hexagonal AsClS (P63mc) | DFT (LDA) | lowest zone-center optical phonon frequency (negative if imaginary): 28.98 cm⁻¹ | mean electronic dielectric constant ε∞: 9.857 | static refractive index n(0) averaged over directions: 3.140
Sr4TeSe3 (R-3m), on the lattice of Ba4TeSe3 | optB88-vdW | calculated energy gap: 1.7 eV
tetragonal As2CsMg2Rb (P4mm) | vdW-DF3-opt1 | ΔHf: -0.7 eV atom⁻¹
cubic Co3Cr (Pm-3m) | DFT-PBEsol (remark: doubtful: a reported test of magnetic order or of stability may not show what is said of it) | maximum site-projected spin moment: 1.088 μ_B
Ta3B4 (Immm) | DFT (LDA) (remark: doubtful: it includes the strain energy of another functional's geometry) | ΔHf: -0.8 eV atom⁻¹
orthorhombic Au3Ta (Pmmn) | DFT (LDA) | DOS within ~0.2 eV of EF: 0.342 states/eV per atom
rhombohedral AsB4P2Sb (R3m) | PET-MAD-S 1.6 (machine-learned potential) | elastic stiffness coefficient c44: 108.7 GPa | ν_VRH: 0.167 | theoretical Vickers hardness (Hv, empirical model): 18.37 GPa | isotropic aggregate VP: 8.167 km/s | S-wave velocity of the polycrystalline material: 5.162 km/s | Debye temperature from elastic wave velocities: 706.2 K
Zn3HgW2O8 (P1), +1.2% uniaxial strain along [001] | DFT (r2SCAN) | strain energy Es: 0.326 meV per atom | stress along the uniaxial loading direction (positive for tension): 0.624 GPa
tetragonal BrCl4ISTl2 (I4mm) | DFT (LDA) | ΔHf: -0.7 eV atom⁻¹
orthorhombic Cu2GeMnS2Te2 (Fmm2) | DFT-PBEsol | lowest zone-center optical phonon frequency (negative if imaginary): 43.15 cm⁻¹
triclinic ZnC4H4SeS3 (P1) | DFT (r2SCAN) | crystallographic density Dx: 2.163 g/cm³ | mean NN distance: 1.444 Å | a-axis length: 5.798 Å | lattice constant b: 5.976 Å | unit-cell edge length c: 7.602 Å | average S nearest-neighbor distance: 1.680 Å
tetragonal AgBCd2O4 (I-42m) | hybrid DFT (HSE06) | mean atomic volume: 12 A^3/atom
orthorhombic InMoO4 (Cmmm) | PET-OMat-S (machine-learned potential) | mean atomic volume: 12 A^3/atom
cubic Mo7Nb (Im-3m) | MACE-MPA-0 (machine-learned potential) | lowest zone-center optical phonon frequency (negative if imaginary): 151.8 cm⁻¹
Pt9Cd2In (P-3m1) | DFT-PBEsol | ΔHf: -0.2 eV atom⁻¹
tetragonal GaHgKSe4Zn (I-4) | MACE-MPA-0 (machine-learned potential) | elastic stiffness coefficient c11: 41.91 GPa | elastic stiffness coefficient c12: 32.24 GPa | elastic stiffness coefficient c13: 34.50 GPa | elastic stiffness coefficient c33: 57.50 GPa | elastic stiffness coefficient c44: -3.85 GPa | highest Gamma-point phonon wavenumber of the calculated cell: 202.4 cm⁻¹
trigonal MoNbS3Se (P3m1), +1.5% strain applied along the [11-20] axis | r²SCAN+D3(BJ) | lowest zone-center optical phonon frequency (negative if imaginary): 25.48 cm⁻¹
rhombohedral NiO2Pd (R-3m), (0001) in-plane biaxial strain of -1% | r²SCAN-L | DOS within ~0.2 eV of EF: 0.597 states/eV per atom | mean Fermi speed: 3.023 10⁵ m/s | strain energy Es: 2.370 meV per atom | average in-plane normal stress (+ tensile, − compressive): -3.201 GPa
trigonal MgO8S2Sr (P-3m1) | r²SCAN+D3(BJ) (remark: doubtful: it includes the strain energy of another functional's geometry) | ΔHf: -2.4 eV atom⁻¹
wurtzite GaP (P63mc), -2.25% biaxial strain in the (11-20) plane | PET-MAD-S 1.6 (machine-learned potential) | mean atomic volume: 20 A^3/atom [expt.: unstrained GaP (F-43m): volume 20.24 Å³/atom (diffraction)]
monoclinic CuLi5O4 (C2/m), (100) in-plane biaxial strain of -1% | LDA+U | calculated direct band gap: 1.533 eV
tetragonal Ca2GaNRh (P4/mmm) | DFT (r2SCAN) | DOS within ~0.2 eV of EF: 0.505 states/eV per atom
tetragonal AgF4Sb (P4/mmm) | DFT-PBEsol | lowest zone-center optical phonon frequency (negative if imaginary): -148.7 cm⁻¹ | mean electronic dielectric constant ε∞: 3.681 | static refractive index n(0) averaged over directions: 1.919 | refractive index difference ne − no: -0.067
tetragonal HfPb2 (P4/nmm), with the lattice vectors of HfSb2 | DFT (r2SCAN) | mean NN distance: 2.975 Å | average distance from the Pb site to its first coordination shell: 3.025 Å